Co2AgNi2Al5 (space group Amm2) / MS1 / magnetic moment 0.16 μ_B/atom
C16H6Cl2N4 (space group P21/c) / PET-OMAD-S+D3(BJ) (machine-learned potential) (remark: without LO-TO splitting) / ω_max(Γ) 3107 1/cm
PdCoNiAuIn6 (space group Pm), +3% biaxial strain in the (001) plane, other dimensions held / DFT-r2SCAN / DOS within ~0.2 eV of EF 0.351 states/eV per atom / average of the two in-plane principal stresses (tension taken as positive) 6.019 GPa
C8H4N2 (space group P21/c), at p = 1 GPa / PET-OMat-S+D3(BJ) (machine-learned potential) / V/N 10.3 Å3/atom; vs lab value: C8H4N2 (P21/c) at ambient pressure: volume 11.77 Å³/atom (293 K, diffraction)
H8Co3P2O12 (space group P21/c) / TPSSh / calculated bandgap 3.20 eV
C4Hf2SiTi (space group P3m1), P3m1 configuration, 20% heteroatomic pairs / vdW-DF-cx / calculated bandgap 0.78 eV
AsCl6Cs2Cu (space group Fm-3m) / DFT-r2SCAN / formation enthalpy -1.38 eV atom⁻¹
AgTl5 (space group P4/mmm) / DFT-PBEsol / ρ 11.90 g/cm³ / nearest-neighbor distance averaged over all atoms 3.233 Å / length of lattice vector a 3.425 Å / average Tl-site bond length (12 nearest neighbors) 3.381 Å